{"formula": "V2AlC (0001)/BiAlO3 (11-20) interface", "xc": "r2SCAN+rVV10", "remark": "this method failed a lab check: work of separation", "work of separation [J/m²]": 3.75}
{"formula": "Sc3MnC4", "sg": "Immm", "xc": "r2SCAN+rVV10", "work of adhesion to Cu(111) by r2SCAN+rVV10 [J/m²]": 2.22, "energy of the interface with Cu(111) by r2SCAN+rVV10 [J/m²]": 1.86, "wetting ratio with Cu(111) by r2SCAN+rVV10": 0.596}
{"formula": "InGaP2 (001) [zincblende (100)]/Cu2HgGeS4 (001) interface", "xc": "r2SCAN+rVV10", "work of separation [J/m²]": 1.38, "shortest distance across [Å]": 2.23, "interface dipole [eV]": 0.693}
{"formula": "In0.5625Al0.4375As0.9375Sb0.0625/In0.625Ga0.375As heterostructure, coherently strained to (001)-oriented InP", "xc": "HSE06 + spin-orbit coupling", "electron barrier from the first layer into the second [eV]": -0.481, "hole barrier from the first layer into the second [eV]": -0.154, "computed first layer's gap [eV]": 1.17, "computed second layer's gap [eV]": 0.536}
{"formula": "CdTe (100)/RbAlF4 (100) heterostructure", "xc": "r2SCAN+rVV10 with HSE06 band edges", "valence offset (film less substrate) [eV]": 5.78, "conduction offset (film less substrate) [eV]": -2.59}
{"formula": "Si/Si0.40625Ge0.59375 on Si0.6875Ge0.3125(001)", "xc": "HSE06 + spin-orbit coupling", "electron barrier from the first layer into the second [eV]": 0.407, "hole barrier from the first layer into the second [eV]": -0.461, "computed first layer's gap [eV]": 0.918, "computed second layer's gap [eV]": 0.864}
{"formula": "PbHfO3/CaHfO3 heterostructure, coherently strained to (001)-oriented KTaO3", "xc": "a dielectric-dependent hybrid + spin-orbit coupling", "hole barrier from the first layer into the second [eV]": 1.09, "computed first layer's gap [eV]": 3.05, "computed second layer's gap [eV]": 6.70}
{"formula": "Mg (10-10)/TaTe4 (100) interface", "xc": "r2SCAN+rVV10", "work of separation [J/m²]": 1.18, "shortest distance across [Å]": 2.80, "contact potential [eV]": -1.21}
{"formula": "Bi2O3 (10-1)/Ag2ZnSnS4 (001) heterostructure", "xc": "r2SCAN+rVV10 with HSE06 band edges", "valence offset (film less substrate) [eV]": -0.751, "conduction offset (film less substrate) [eV]": 0.984}
{"formula": "TiN (100)/HfMo2 (110) interface", "xc": "r2SCAN+rVV10", "work of separation [J/m²]": 3.14, "shortest distance across [Å]": 2.11, "contact potential [eV]": -1.22}
{"formula": "C2/m As2Te3(201) on Fm-3m SrSe(100)", "xc": "r2SCAN+rVV10", "work of separation [J/m²]": 0.278, "shortest distance across [Å]": 3.41, "interface dipole [eV]": 0.323}
{"formula": "B2 TiCo", "lab value": "formation enthalpy -82.6 kJ/mol (298 K, direct synthesis calorimetry)", "xc": "r²SCAN", "formation energy [eV per atom]": -0.4}
{"formula": "Zn (0001)/CdZnTe2 (100) [zincblende (110)] interface", "xc": "r2SCAN+rVV10 with HSE06 band edges", "remark": "this method failed a lab check: a barrier's change between two metals on one substrate", "electron barrier [eV]": 0.814, "hole barrier [eV]": 0.716}
{"formula": "MgNb2O6 (100)/Si (110) interface", "xc": "r2SCAN+rVV10", "work of separation [J/m²]": 0.907, "shortest distance across [Å]": 1.73, "interface dipole [eV]": -2.52}
{"formula": "BaSnS3", "sg": "P21/c", "xc": "r2SCAN+rVV10", "volume [Å³ per atom]": 29}
{"formula": "TaB2 (10-12)/ZnTe (100) interface, coincidence cell 2", "xc": "r2SCAN+rVV10", "remark": "this method failed a lab check: work of separation", "work of separation [J/m²]": 1.90}